{"formula": "tetragonal HfCoGe2", "sg": "P4/nmm", "case": "(110)-plane biaxial strain: +1.5%", "xc": "HSE06", "strain energy [meV per atom]": 6.728, "average of the two in-plane principal stresses (tension taken as positive) [GPa]": 4.533}
{"formula": "orthorhombic Li2Cu3Ni3", "sg": "Fmmm", "xc": "TM", "density of states within about 0.4 eV of the Fermi energy [states/eV per atom]": 0.870}
{"formula": "rhombohedral HfAu3", "sg": "R-3m", "xc": "r²SCAN+D3(BJ)", "average volume per atom [Å³ per atom]": 18}
{"formula": "monoclinic HgAuBi2As2", "sg": "Pm", "xc": "AM05", "remark": "doubtful", "density of states within about 0.2 eV of the Fermi energy [states/eV per atom]": 0.378}
{"formula": "orthorhombic copper(I) tetrathiophosphate", "sg": "Pmn2_1", "case": "(001)-plane biaxial strain: +0.8%", "xc": "v2-sregTM", "theoretical band gap E_g [eV]": 1.2}
{"formula": "rhombohedral Pb4CdSTe4", "sg": "R-3m", "case": "at 6 GPa", "xc": "HSE06", "theoretical band gap E_g [eV]": 0.6}
{"formula": "SrAgBi", "sg": "I41md", "case": "at 1 GPa", "xc": "PBEsol", "average volume per atom [Å³ per atom]": 30, "observed": "SrAgBi (P63/mmc) at ambient pressure: volume 29.10 Å³/atom (diffraction)"}
{"formula": "tetragonal AgCuZnGeS4", "sg": "I-4", "xc": "PET-MAD-S 1.6 (machine-learned potential)", "heat of formation [eV/atom]": -0.5}